First-principles data

| Crystal | Space group | Method | Result | measured |
|---|---|---|---|---|
| Zr-Rh-Zn compound ZrRh$_5$Zn$_2$ | I4/mmm, No. 139 | r2SCAN | real part of the relative permittivity at 633 nm -2.3; imaginary part of the relative permittivity at 633 nm 36 | - |
| rubidium silver bismuth bromide RbAg$_2$BiBr$_6$ | R3, No. 146 | r2SCAN+rVV10 | minimum Ag–Br interatomic distance 2.79 Å; minimum Bi–Br interatomic distance 2.83 Å; minimum Rb–Br interatomic distance 3.31 Å | - |
| cesium ytterbium iodide CsYbI$_3$ | Pnma, No. 62 | r2SCAN+rVV10 | m$_e$* 0.65 m_0 | - |
| Zr-Pd-Cu compound Zr$_4$PdCu$_3$ | Pmm2, No. 25 | r2SCAN | g(E$_F$) 0.73 per eV per atom | - |
| Eu$_2$Ge$_2$Se$_5$ | P2$_1$/c, No. 14 | r2SCAN+rVV10 | volume 25.6 Å³/atom | volume = 26.07 Å³/atom (diffraction) |
| BaYZn4 | P6/mmm | r2SCAN | Ba 5d projected DOS at the Fermi level (states/eV per Ba atom) 0.85; Y 4d projected DOS at the Fermi level (states/eV per Y atom) 1.10; Zn 3d projected DOS at the Fermi level (states/eV per Zn atom) 0.006 | - |
| rubidium potassium bismuth oxide Rb$_3$KBi$_2$O$_5$ | Cm, No. 8 | r2SCAN + SOC | SOC-induced valence-band spin splitting 11 meV; linear spin-splitting coefficient for holes 0.10 eV Å; spin splitting Δ$_{CB}$ 140 meV; conduction-band spin-splitting coefficient α 0.58 eV Å | - |
| Sb$_3$Te | Pmm2, No. 25 | r2SCAN+rVV10 | L* 94; CIELAB a* 0.00; colour coordinate b* 0.00; C* (CIELAB color) 1 | - |
| K3La2ScTe6 | C2/m | r2SCAN+rVV10 | theoretical band gap 1.63 eV | - |
| pyroxmangite (MnO$_3$Si) | P$\bar{1}$, No. 2 | r2SCAN+U | mean atoms-in-molecules (AIM) basin volume for Mn 10.5 Å^3; mean atoms-in-molecules (AIM) basin volume for Si 2.8 Å^3; mean atoms-in-molecules (AIM) basin volume for O 14.9 Å^3 | - |
| Sc-Co-Pd compound Sc$_3$CoPd$_2$ | P4/mmm, No. 123 | r2SCAN | theoretical band gap 0.00 eV | - |
| calcium nickel silicide CaNi$_2$Si$_3$ | Cmcm, No. 63 | r2SCAN | average Bader charge of Ca 1.34 e; average Bader charge of Ni -0.56 e; average Bader charge of Si -0.07 e | - |